Formula	Space group	Case	Method	Result	measured
Lu₃O₄Cl	No. 123	-	r²SCAN	ρ_calc 8.19 g/cm3; ΔE vs. competing phases 229 meV per atom; crystal binding energy relative to isolated atoms 6.66 eV atom⁻¹	-
ZrPd₃	No. 166	-	r²SCAN	net magnetization 0.00 μB/atom	-
FeO	No. 87	-	r2SCAN+U	maximum local magnetic moment 3.34 Bohr magnetons; magnetisation μ_0M 0.00 T; energy advantage of parallel spin alignment over the best alternative arrangement -58 meV per magnetic atom	FeO (Fm-3m): ordered moment = 4.03 μB (for Fe, for the composition Fe₀.₉₉O, at 8 K, by neutron diffraction, on a powder)
Ta₂B	No. 87	non-spin-polarized	PBE	ρ_calc 15.02 g/cm3; crystal binding energy relative to isolated atoms 8.05 eV atom⁻¹; total DOS at the Fermi energy 0.49 per eV per atom	Ta2B (tetragonal, I4/mcm): density = 15.21 g/cm³ (theoretical density from lattice)
CuMnTeO₆	No. 34	metal: Li, role: cathode	r2SCAN+U	average voltage vs. Li down to 1.5 V 2.27 V; lithium storage capacity with a lower cutoff voltage of 1.5 V 862 mAh/g; volume change on Li uptake down to 1.5 V 117 %	-
cotunnite-type ZrO2	Pnma	-	r2SCANh	computed energy band gap 4.30 eV	ZrO2 (P21/c): band gap = 5.5 eV
Y2Cu2O5	Pnn2	-	r²SCAN	computed energy band gap 1.39 eV	-
PtCOCl₂	No. 84	-	r2SCAN+D4	lattice energy 78.8 kJ/mol	-
LuY₃AgAu₃	No. 166	non-spin-polarized	r²SCAN	K_0 92 GPa	-
CdThBr₆	No. 146	-	r2SCAN+D4	net magnetization 0.00 μB/atom	-
Si₂O₃F₂	No. 43	-	r²SCAN	ρ_calc 2.25 g/cm3; ΔE vs. competing phases 11 meV per atom; crystal binding energy relative to isolated atoms 5.92 eV atom⁻¹	-
Ce₂W₉O₂₇	No. 148	-	r²SCAN	ΔE_f -2.52 eV atom⁻¹	-
Th3O2Te3Cl2	P21/m	-	r2SCAN+rVV10	mean atomic volume 24.7 A^3/atom	-
CuTa2S4	P3m1	-	r2SCAN+rVV10	ΔE_f -1.07 eV atom⁻¹	-
CuFe2O2F4	P21/c	-	r2SCAN+rVV10	mean atomic volume 10.9 A^3/atom	-
BiCoO3	Pnma	-	r2SCAN+U	ρ_calc 8.90 g/cm3; ΔE vs. competing phases 101 meV per atom	-
BaLu₂Te₄	No. 63	-	r2SCAN+rVV10	net magnetization 0.00 μB/atom	-
CrOsO4	I41md	-	r2SCAN+U	ΔE_f -1.72 eV atom⁻¹	-
LiCuGe	Cmcm	metal: Li	r²SCAN	reductive stability limit versus lithium metal 0.59 V; Q_red (first step, Li uptake) 187 mAh/g; V_ox vs. Li 0.72 V; specific capacity for lithium removal in the first oxidation step 187 mAh/g	-
CoFeO₂(OH)₂	No. 2	-	r²SCAN	maximum local magnetic moment 3.84 Bohr magnetons; magnetisation μ_0M 0.00 T; energy advantage of parallel spin alignment over the best alternative arrangement -11 meV per magnetic atom	-
CaCu₂	No. 191	-	r²SCAN	net magnetization 0.00 μB/atom	-
BaCaGe	No. 62	-	PBE	net magnetization 0.00 μB/atom	-
LaNi₂B₂	No. 139	non-spin-polarized	r²SCAN	ΔE_f -0.40 eV atom⁻¹	-
HgSc(CO₃)₂	No. 148	-	r²SCAN	mean atomic volume 12.7 A^3/atom	-